First-principles data

r2SCAN meta-GGA predicts that NiMoP [P-62m] has a mean atomic volume of 12 Å^3/atom. Measurements on NiMoP (P-62m) find a volume of 12.24 Å³/atom (diffraction).

r2SCAN meta-GGA predicts that VIn3O6 [R3] has a mean atomic volume of 12 Å^3/atom.

r2SCAN+D3(BJ) gives MoV₃ [Cmcm] a mean atomic volume of 14 Å^3/atom.

PET-OMAD-S (machine-learned potential) predicts that ZnMg₂Si [Amm2] has a mean atomic volume of 19 Å^3/atom.

MACE-MPA-0 (machine-learned potential) gives FeMnS₃ [P2₁/m] a mean atomic volume of 16 Å^3/atom.

MACE-MPA-0 (machine-learned potential) gives NiPtFeMo [I-4m2] a mean atomic volume of 13 Å^3/atom.

r2SCAN meta-GGA predicts that Rh₁₂Nb₃Hf [Im-3m] has a mean atomic volume of 15 Å^3/atom.

PET-MAD-S 1.6 (machine-learned potential) predicts that Mg4N2HF [Imma] has a mean atomic volume of 11 Å^3/atom.

EAM (force field) gives AgAuZr₆ [I4/mmm] a mean atomic volume of 22 Å^3/atom.

MEAM (force field) gives MnNi3 [I4/mmm] a mean atomic volume of 11 Å^3/atom. In experiments on MnNi3 (Pm-3m), the volume is 11.60 Å³/atom (diffraction).

GGA-PBEsol gives RhSrBaH₅ [Imm2] a mean atomic volume of 15 Å^3/atom.

r2SCAN meta-GGA predicts that Sn₂InAg₁₂ [I4/m] has a mean atomic volume of 18 Å^3/atom.

PET-OMAD-S (machine-learned potential) gives V₈O [P4₂/mnm] a mean atomic volume of 12 Å^3/atom.

GGA-PBEsol gives BeHg4Te5 [Cm] a mean atomic volume of 32 Å^3/atom.

DFT-LDA gives TiAl3 [Fmmm] a mean atomic volume of 15 Å^3/atom.

PET-OMAD-S (machine-learned potential) predicts that CdZn₃SSe₂Te [Pm] has a mean atomic volume of 24 Å^3/atom.

HSE06 hybrid DFT gives HgAg₂GeS₃Te [Cm] a mean atomic volume of 25 Å^3/atom.

GGA-PBEsol predicts that YSc8 [I4/mmm] has a mean atomic volume of 24 Å^3/atom.

PET-OMAD-S (machine-learned potential) predicts that AlGa₃SeTe₅ [Cm] has a mean atomic volume of 30 Å^3/atom.

r2SCAN meta-GGA gives Zn₂AuInNi₄ [Cmmm] a mean atomic volume of 13 Å^3/atom.

BLYP gives PdF₄ [I4₁md] a mean atomic volume of 13 Å^3/atom. Experiment gives PdF4 (Fdd2) a volume of 12.57 Å³/atom (diffraction).

r2SCAN+D4 gives LiCdInTe2Se [P1] a mean atomic volume of 31 Å^3/atom.

PET-OMat-S (machine-learned potential) predicts that ZrPdIn2 [P4/mmm] has a mean atomic volume of 20 Å^3/atom.

GGA-PBEsol gives AgNi₂Mg₆ [C2/m] a mean atomic volume of 17 Å^3/atom.

r2SCAN meta-GGA predicts that CuRbO₂ [Cmcm] has a mean atomic volume of 19 Å^3/atom. In experiments on CuRbO2 (Cmcm), the volume is 19.50 Å³/atom (diffraction).

GGA-PBEsol predicts that RbAgO2 [Cmcm] has a mean atomic volume of 21 Å^3/atom.

GGA-PBEsol gives TaN [P63/mmc] a mean atomic volume of 10 Å^3/atom. As measured, it has a volume of 9.89 Å³/atom (diffraction).

GGA-PBEsol gives BiAgCs₂Br₆ [Fm-3m] a mean atomic volume of 35 Å^3/atom.

PET-OMAD-S (machine-learned potential) gives Nb₃Ta₄ [R-3m] a mean atomic volume of 18 Å^3/atom.

r2SCAN meta-GGA predicts that Pb₂FeLiO₆ [R3] (remark: doubtful: the run may have ended in a false, metastable or unconverged electronic or spin state) has a mean atomic volume of 11 Å^3/atom.

GGA-PBEsol gives Ta5W4Pd [P4/mmm] a mean atomic volume of 17 Å^3/atom.

r2SCAN meta-GGA predicts that Ba2MnN4 [Fmmm] has a mean atomic volume of 16 Å^3/atom.